Computed values

Calculations on manganous sulfide (MnS) (No. 119) with HSE06 yield a mean atomic volume of 22 A^3/atom. In the lab, MnS (F-43m) shows a volume of 21.95 Å³/atom (diffraction). With rMS-RPBEl, we obtain for Pt1 Ti1 Y1 (No. 129) a formation energy per atom of -0.9 eV per atom.